{"compound": "InCu3O2", "space_group": "R-3m", "system": "+3.6% biaxial strain in the (0001) plane", "method": "CHGNet 0.3.0 (machine-learned potential)", "lowest q = 0 optical phonon frequency ν_opt (minus sign if imaginary) [cm^-1]": -38.72}
{"compound": "rhombohedral In2PAs", "space_group": "R3m", "method": "r²SCAN+D4", "lowest q = 0 optical phonon frequency ν_opt (minus sign if imaginary) [cm^-1]": 48.44}
{"compound": "cubic BiRb3", "system": "-1.6% uniaxial strain along [110]", "method": "PET-OMAD-S (machine-learned potential)", "strain-induced change in total energy [meV/atom]": -0.449, "uniaxial stress (tension positive) [GPa]": -0.054}
{"compound": "orthorhombic ZrSrO3", "space_group": "Cmcm", "method": "r2SCAN", "theoretical band gap [eV]": 4.20}
{"compound": "orthorhombic NaNO2", "space_group": "Imm2", "method": "MACE-MPA-0+D3(BJ) (machine-learned potential)", "V/N [Å³ per atom]": 13.3, "experiment": "volume = 13.83 Å³/atom (diffraction)"}
{"compound": "theta-Al2O3", "space_group": "C2/m", "system": "+2.4% uniaxial strain along [001], other dimensions held", "method": "PBEsol", "theoretical minimum direct energy gap [eV]": 4.641, "experiment": "unstrained Al2O3 (α, R-3c): band gap = 8.8 eV (300 K)"}
{"compound": "Al3As2Sb", "space_group": "P3m1", "system": "+1% biaxial strain in the (10-10) plane", "method": "PBEsol", "remark": "without LO-TO splitting", "highest optical phonon frequency at Γ [cm^-1]": 360}
{"compound": "tetragonal NbTaAg2O6", "space_group": "P4/mmm", "method": "SevenNet-0 (machine-learned potential)", "remark": "without LO-TO splitting", "highest optical phonon frequency at Γ [cm^-1]": 886}